Calculated properties

compound	symmetry	system	method	remark	result	expt.
monoclinic Ge<sub>2</sub>Bi<sub>2</sub>Te<sub>5</sub>	Cm, no. 8	-	PET-MAD-S 1.6 (machine-learned potential)	-	ΔE<sub>f</sub> -0.11 eV atom⁻¹	Ge2Bi2Te5 (P-3m1): formation enthalpy = -210 kJ/mol (powder, 298 K, EMF of concentration cells)
monoclinic ordered Sc<sub>0.25</sub>In<sub>0.5</sub>Al<sub>0.25</sub>N	Cm, no. 8	-	DFT (r2SCAN)	-	computed minimum direct energy gap 1.728 eV	-
InGa3Se4	P21/m	neutral In vacancy, 32-atom cell, from the pure elements	MACE-MPA-0+D3(BJ) (machine-learned potential)	-	energy of formation 2.13 eV	-
MgHgZn3S5	R3m	-	DFT (LDA)	-	average electron effective mass 0.13 mₑ	-
CoAl2	I4/mmm	(001) surface, 12.4 Å film	DFT-PBEsol	-	E<sub>vac</sub> − E<sub>F</sub> 3.16 eV	-
Ni3Sn-type Mg<sub>0.75</sub>Cd<sub>0.25</sub>(10-11) surface	-	t<sub>film</sub> = 11.0 Å	DFT (LDA)	doubtful: it includes the strain energy of another functional's geometry	specific surface energy 0.90 J m-2	-
hexagonal Ir<sub>2</sub>GaPb(11-20) surface	P-6m2, no. 187	t<sub>film</sub> = 7.9 Å	DFT-PBE	-	density of states within about 0.2 eV of the Fermi energy 0.862 states/eV per atom	-
epsilon-Ti2N	P42/mnm	(100) surface, 7.4 Å film	DFT-PBE	-	E<sub>vac</sub> − E<sub>F</sub> 3.29 eV	-
orthorhombic TiO<sub>2</sub>	Pnma, no. 62	-	DFT-PBEsol	-	mean atomic volume 16.5 Å³ per atom	TiO2 (P42/mnm): volume = 10.38 Å³/atom (diffraction)
monoclinic SbPO<sub>4</sub>	P2<sub>1</sub>/m, no. 11	ultrathin sheet, 1-layer-thick film	PBE+D3(BJ)	-	mean nearest-neighbour distance 1.626 Å; thickness d from the bottommost to the topmost atom 3.095 Å; lattice parameter a 4.784 Å; b-axis length 6.792 Å	-
Ge3Sn3N8	P-6	-	DFT-PBEsol	-	theoretical density 5.723 g cm⁻³; mean nearest-neighbour distance 1.904 Å; lattice parameter a 8.415 Å; unit-cell parameter c 3.246 Å; Sn–neighbour distance averaged over the 4 closest atoms 2.026 Å	-
cubic NbC	-	V<sub>C</sub><sup>0</sup> center, 54 atoms per supercell	DFT (r2SCAN)	-	mean outward relaxation of the nearest neighbours around the defect 0.092 Å; greatest distance moved by any host atom 0.092 Å	-
tetragonal WGeSi	I4mm, no. 107	-	PET-OMat-S (machine-learned potential)	-	mean atomic volume 14.5 Å³ per atom	-
tetragonal YTiSi	P4/nmm, no. 129	-	DFT-PBEsol	-	lattice parameter a 3.994 Å; unit-cell parameter c 7.505 Å	a = 4.029 Å (powder X-ray diffraction)
rhombohedral Hf<sub>2</sub>ZrS<sub>6</sub>	R-3, no. 148	-	DFT (LDA)	-	computed minimum direct energy gap 1.342 eV	-
monoclinic ScGaYAlN<sub>4</sub>	Pm, no. 6	-	PET-OMat-S (machine-learned potential)	-	bulk modulus 140 GPa	-
orthorhombic V<sub>3</sub>CrO<sub>8</sub>	Cmmm, no. 65	-	DFT-PBEsol	-	lattice parameter a 6.369 Å; b-axis length 6.394 Å; unit-cell parameter c 5.632 Å	-
scheelite-type HfGeO<sub>4</sub>(101) surface	-	t<sub>film</sub> = 8.8 Å	DFT-PBEsol	-	conduction band minimum below the vacuum level 2.93 eV	-
Cs2SnF6	P-3m1	(11-20) surface, 12.6 Å film	HSE06@PBE	-	IP 9.79 eV	-
WMoS4	Pmma	sheet, 2 layers	rev-vdW-DF2	-	computed minimum direct energy gap 1.698 eV	bulk WMoS4 (alloy, P63/mmc): smallest direct gap = 1.92 eV (80 K, reflectance)
rhombohedral ordered Mg<sub>0.5</sub>Zn<sub>0.5</sub>O(11-20) surface	R3m, no. 160	t<sub>film</sub> = 6.5 Å	hybrid DFT (HSE06)	-	IP 6.67 eV	-
InAs	-	(110) surface slab, around 9 Å in thickness	DFT (r2SCAN)	-	conduction band minimum below the vacuum level 3.95 eV	-
rhombohedral Sb<sub>2</sub>Se<sub>2</sub>Te	R-3m, no. 166	-	PBE+D3(BJ)	-	lattice parameter a 4.102 Å; unit-cell parameter c 28.54 Å; theoretical density 6.337 g cm⁻³; mean nearest-neighbour distance 2.876 Å; mean interlayer distance 9.512 Å	a = 4.105 Å (tetradymite type)
tetragonal ordered Hf<sub>0.5</sub>Zr<sub>0.5</sub>GeO<sub>4</sub>	I-4, no. 82	N<sub>O</sub> center (site 1 of 2), site fraction 1/16	DFT-PBE	doubtful: it includes the strain energy of another functional's geometry	energy of substitution 4.51 eV	-
orthorhombic Ge<sub>2</sub>SiN<sub>4</sub>	Imma, no. 74	-	DFT-PBEsol	-	lattice parameter a 5.687 Å; b-axis length 5.715 Å; unit-cell parameter c 8.069 Å	-
hexagonal ReB2	P63/mmc	(10-10) surface, 7.6 Å film	DFT-PBE	-	density of states within about 0.2 eV of the Fermi energy 0.309 states/eV per atom	-
tetragonal SnPbSeTe(100) surface	P4/nmm, no. 129	t<sub>film</sub> = 8.8 Å	DFT-PBEsol	-	specific surface energy 0.32 J m-2	-
rock-salt TiC(001) surface	-	t<sub>film</sub> = 6.4 Å	vdW-DF-C09	-	density of states within about 0.2 eV of the Fermi energy 0.194 states/eV per atom	-
ZrTi3O8	C222	neutral Ti interstitial, 36-atom cell, from the pure elements	DFT-PBE	-	energy of formation -0.37 eV	-
rhombohedral NiTiO<sub>3</sub>	R3c, no. 161	-	DFT (r2SCAN)	not the ground state	maximum phonon frequency at Γ (simulation cell) 766.2 cm^-1; largest atomic spin magnetic moment 1.623 Bohr magnetons	NiTiO3 (R-3): ordered moment = 2.3 μB (for Ni, neutron diffraction)
orthorhombic NbRu<sub>3</sub>O<sub>8</sub>	Cmmm, no. 65	V<sub>Ru</sub><sup>0</sup> center (site 1 of 2), 24-atom supercell, referenced to the pure elements	PET-OMAD-S (machine-learned potential)	-	energy of formation 2.79 eV	-
AlSb(110) surface	-	t<sub>film</sub> = 10.9 Å	DFT-PBEsol	-	specific surface energy 0.63 J m-2	-